Computed values

BaZrO3 (space group R-3c)
functional: GW (G₀W₀@HSE06)
computed E_gap: 5.2 eV
observed: BaZrO3 (Pm-3m): optical gap = 4.76 eV (assuming an indirect gap, at an unstated temperature, from a Tauc plot of transmission, on a single crystal)

silver aluminum selenide (space group P-4m2, No. 115)
functional: PBEsol+D3(BJ)
computed E_gap: 0.7 eV
observed: AgAlSe2 (I-42d): band gap = 2.5 eV

CsAgTe (cesium silver telluride) (space group P4/nmm, No. 129)
functional: TPSSh
computed E_gap: 1.7 eV

LuOF (space group P21/c)
functional: DD-RSH-CAM+SOC
computed E_gap: 8.5 eV

YAgSSe (space group Cmm2, No. 35)
functional: r²SCAN+D3(BJ)-ATM
computed E_gap: 1.3 eV

calcium perrhenate (space group P-3m1, No. 164)
functional: r²SCAN+rVV10
computed E_gap: 4.4 eV

CoTeI (space group Pmmn, No. 59)
functional: DFT-HSE06
computed E_gap: 0.0 eV

Si5C4Ge (space group Cm, No. 8)
functional: DFT-HSE06
computed E_gap: 0.0 eV